monoclinic LaNbO4 [P2/c, monoclinic], on the lattice of YNbO4
functional: HSEsol
calculated lowest direct bandgap: 5.325 eV
lab value: LaNbO4 (C2/c): optical gap 4.35 eV (from a fit that allows for excitons, at an unstated temperature, by diffuse reflectance, on a powder)